Calculated properties

crystal  space group  system  experiment  functional  computed widest band gap in the vicinity of the Fermi level [eV]  computed HOMO-LUMO energy gap ΔEHL [eV]
Cs2TiF4Cl2  #12  -  -  r2SCAN0  5.996  5.996
Ba3Sc2WO9  #164  -  -  DSH  4.909  4.909
LiAlP2S6  -  Te on the P site (Te_P) in a sheet, substituted fraction x = 1/8  -  optB88-vdW  0.998  0.353
ilmenite ZnSnO3  -  -  optical gap = 3.7 eV (at an unstated temperature, by optical absorption)  r2SCAN0  4.510  4.510